DFT results

Q: What does r2SCAN meta-GGA give for trigonal Hf$_{4}$S$_{3}$SeTe$_{4}$ [P3m1, No. 156] (remark: doubtful: it includes the strain energy of another functional's geometry)?
A: The formation energy is -1.3 eV/atom.

Task: estimate the GGA-PBE result for orthorhombic ordered Ta$_{0.25}$Nb$_{0.75}$O$_{2}$ [Cmmm, No. 65] (-1% (001) biaxial strain).
Answer: volume 12 Å³/atom

Q: What does r²SCAN+D3(BJ) give for orthorhombic Mo$_{3}$TaS$_{8}$ [Pmm2, No. 25]?
A: The lattice constant a is 3.213 Å, the lattice constant b is 12.21 Å, the lattice constant c is 5.569 Å, the density is 5.513 g/cm³ and the mean distance to the nearest neighbour is 2.411 Å.

Q: What does optB88-vdW give for hexagonal Fe$_{2}$Si [P6$_{3}$/mmc, No. 194]?
A: The density of states within about 0.2 eV of the Fermi level is 1.017 states/eV per atom, the spin polarisation near the Fermi level is -40.74 % and the largest spin moment on one atom is 2.037 μB.

Task: estimate the HSE06@PBE result for rhombohedral AlGaAu$_{6}$F$_{12}$ [R-3m, No. 166].
Answer: computed band gap 1.1 eV

Q: What does rev-vdW-DF2 give for orthorhombic ScB$_{5}$P$_{6}$ [Amm2, No. 38]?
A: The volume is 16 Å³/atom.

Q: What does DFT-LDA give for Ni4SiGe3 [Pmn21]?
A: The formation energy is -0.4 eV/atom.

Measurements on Ti (P63/mmc) at ambient pressure find a volume of 17.66 Å³/atom (diffraction).
Q: What does r2SCAN meta-GGA give for Ti [P6/mmm] (at 2 GPa)?
A: The volume is 17 Å³/atom.

Task: estimate the PET-OMat-S (machine-learned potential) result for trigonal CrZrHfN$_{3}$ [P3m1, No. 156].
Answer: shear modulus (Hill average) 136.0 GPa, Young's modulus (Hill average) 337.5 GPa, elastic constant C11 432.8 GPa, elastic constant C12 133.7 GPa, elastic constant C13 141.5 GPa and elastic constant C33 287.6 GPa

Task: estimate the SevenNet-l3i5 (machine-learned potential) result for CoIrCuAl [I-4m2].
Answer: formation energy -0.3 eV/atom

Task: estimate the PET-OMAD-S+D3(BJ) (machine-learned potential) result for trigonal Ga$_{3}$SbPAs [P3m1, No. 156].
Answer: lowest optical phonon at the zone centre (negative if imaginary) 43.17 cm⁻¹

Q: What does rev-vdW-DF2 give for trigonal Sc$_{2}$Ge$_{2}$Te$_{5}$ [P-3m1, No. 164] (+4.5% (0001) biaxial strain)?
A: The energy relative to the unstrained cell is 27.50 meV/atom and the mean in-plane stress, positive in tension is 3.239 GPa.

Task: estimate the GGA-PBEsol result for rhombohedral Rb$_{2}$SeCl$_{3}$I$_{3}$ [R3m, No. 160] (at 2 GPa).
Answer: lattice constant a 7.427 Å, lattice constant c 17.49 Å, density 4.393 g/cm³ and mean distance to the nearest neighbour 2.795 Å

Q: What does TPSS give for rhombohedral Cu$_{3}$NaO$_{2}$ [R-3m, No. 166] (at 10 GPa)?
A: The computed smallest direct gap is 1.461 eV.

Task: estimate the GGA-PBEsol result for orthorhombic PtCo$_{3}$Si$_{8}$ [Pmmm, No. 47].
Answer: density 6.228 g/cm³, mean distance to the nearest neighbour 2.313 Å, lattice constant a 3.798 Å, lattice constant b 5.530 Å, lattice constant c 7.574 Å and mean distance from the Pt site to its 8 nearest neighbours 2.461 Å

Task: estimate the DFT-LDA result for trigonal GaInCu$_{2}$O$_{4}$ [P-3m1, No. 164].
Answer: electron effective mass 0.45 m_e